DFT results

Ni3Pt2Ag [Cm] (on the lattice of Ru3Pt2Ag) was studied in PBEsol+DMFT, where its largest lasting magnetic moment of any d shell in the paramagnetic regime equals 0.581 μB, its maximum equal-time d-shell moment equals 1.065 μB and its mass enhancement factor equals 2.554.

Within HSE06, Zr3TaNb8 [R3m] (-0.5% biaxial strain in the (10-10) plane) is found to have a volume per atom of 19.5 Å³ per atom.

Mg2GeO4 [C2/m] (on the lattice of Mg2SnO4) was studied in HSE06 (remark: doubtful: a control may not isolate what it is meant to, or may not be quite as described), where its onset energy of strong light absorption (abs. coeff. 10/μm) equals 5.478 eV, its reflectance at 589 nm equals 7.253 %, its refractive index at 589 nm equals 1.737, its refractive index at 193 nm equals 2.002 and its imaginary refractive index (193 nm) equals 0.281. Experiment gives unstrained Mg2GeO4 (Fd-3m) a refractive index of 1.769 (powder, at 589 nm, grain immersion in white light).

BiCaCu [P6_3mc, hexagonal] was studied in SOGGA, where its near-Fermi-level density of states (DOS, window half-width ≈ 0.2 eV) equals 0.077 states/eV per atom, its G_VRH equals 37.20 GPa, its E_VRH equals 91.47 GPa, its relative total energy (P63/mmc phase taken as zero) equals -13.68 meV per atom, its Poisson's ratio from the Hill-averaged bulk and shear moduli equals 0.229 and its longitudinal sound speed in the polycrystalline material equals 3.727 km/s.